| crystal | symmetry | case | measured | theory | remark | result |
|---|---|---|---|---|---|---|
| simple hexagonal silicon | #191 | initialized in the P6/mmm phase | - | OFR2 | - | density of electronic states g(E) within roughly 0.4 eV on either side of the Fermi level 0.371 states/eV per atom |
| orthorhombic BiInSb2Te6 | #44 | under +1.2% shear between [001] and [010] | - | DFT-r2SCAN | - | average distance from each atom to its closest neighbor 3.097 Å; shortest In–neighbor distance in the first coordination shell 3.164 Å; distance from indium to the furthest atom in its first coordination sphere 3.220 Å |
| rhombohedral Sc5CuSe6S2 | #160 | under biaxial strain of +1% in the (0001) plane, other dimensions fixed | - | DFT-r2SCAN | - | ΔE vs. the undeformed cell 2.067 meV per atom; mean in-plane normal stress in the tension-positive convention 1.472 GPa |
| monoclinic NaHgSe | #12 | - | - | DFT-r2SCAN | - | heat of formation -0.7 eV per atom |
| ScZrFeGe2 | C2/m | - | - | DFT-PBEsol | - | heat of formation -0.8 eV per atom |
| Zr4In2AlGa | Cmmm | +1% biaxial strain in the (001) plane | - | DFT-r2SCAN | - | length of lattice vector a 6.232 Å; b lattice parameter 8.690 Å; c lattice constant 12.29 Å; density ρ 6.901 g/cm^3; average distance from each atom to its closest neighbor 3.061 Å; shortest Zr–neighbor distance in the first coordination shell 3.059 Å |
| tetragonal Sc3Co2Zn | #123 | nonmagnetic calculation | - | DFT-PBEsol | - | length of lattice vector a 3.105 Å; c lattice constant 9.742 Å; density ρ 5.624 g/cm^3; average distance from each atom to its closest neighbor 2.693 Å |
| rhombohedral Ag2TeI6 | #148 | - | - | rVV10 | - | heat of formation -0.5 eV per atom |
| Fe4CoSn2 | R-3m | at 3 GPa | - | DFT-PBEsol | - | magnetic moment 1.4 Bohr magnetons per atom |
| orthorhombic AsS (arsenic monosulfide) | #36 | - | AsS (P21/c): volume 24.99 Å³/atom (293 K, diffraction) | rev-vdW-DF2 | - | volume 21 Å^3/atom |
| monoclinic BiSbSe3 | #9 | - | - | DFT (LDA) | doubtful: it includes the strain energy of another functional's geometry | heat of formation -0.2 eV per atom |
| tetragonal TaVN | #129 | - | - | MACE-MPA-0 (machine-learned potential) | - | heat of formation -0.9 eV per atom |
| Cu5Ni3 | Cmmm | - | - | MS-B86bl | doubtful: it includes the strain energy of another functional's geometry | heat of formation 0.1 eV per atom |
| monoclinic Pd8AuGe2 | #12 | -3% (001) biaxial strain | - | DFT-r2SCAN | - | volume 15 Å^3/atom |
| Ni2B3 | P63/mmc | - | - | MACE-MPA-0 (machine-learned potential) | doubtful: it relaxed to a cell whose proportions differ from the given one's by over 8% | Voigt–Reuss–Hill shear modulus 46.76 GPa; Hill-averaged Young's modulus 128.5 GPa; C11 171.3 GPa; C12 144.0 GPa; C13 174.1 GPa; C33 335.9 GPa |
| cubic CaNiO3 | #221 | - | - | MN15-L | doubtful | density of electronic states g(E) within roughly 0.2 eV on either side of the Fermi level 0.900 states/eV per atom; maximum site-projected spin moment 0.515 μB |
| rhombohedral Ti3MnS6 | #148 | - | - | DFT-HSE06 | - | density of electronic states g(E) within roughly 0.2 eV on either side of the Fermi level 0.205 states/eV per atom; spin polarization near EF -65.71 %; maximum site-projected spin moment 4.016 μB |
| cubic NbCoNiAl | #215 | - | - | PBEsol+DMFT | - | largest local d moment surviving at long times in the paramagnet 0.755 μB; largest instantaneous d-electron local moment 1.718 μB; ratio of the quasiparticle effective mass to the band mass 1.776 |
| monoclinic C6H10O6 | #5 | at a pressure of 6 GPa | - | PBEsol+D3 | doubtful | average electron effective mass 6.05 mₑ |
| rhombohedral TaCr3S8 | #166 | magnetic moments in a 120° arrangement | - | DFT (LDA) | - | density of electronic states g(E) within roughly 0.4 eV on either side of the Fermi level 0.646 states/eV per atom; maximum site-projected spin moment 1.905 μB; energy relative to the ferromagnetically initialized state 38.71 meV per Cr atom |
| WCr2PtP | P4/mmm | - | - | HSE03 | - | computed energy gap 0.0 eV |
| hexagonal SiO2 (silicon dioxide) | #182 | uniaxially strained by -0.8% along [11-20] | unstrained SiO2 (P3121): volume 12.58 Å³/atom (diffraction) | DFT-r2SCAN | - | volume 16 Å^3/atom |
| monoclinic Ga4NP2As | #8 | uniaxially strained by -3% along [001] | - | DFT-HSE06 | - | computed min. direct gap 0.652 eV |
| Cr2Cu2SbS6 | C2/m | spins parallel | - | HSEsol | - | computed energy gap 0.5 eV |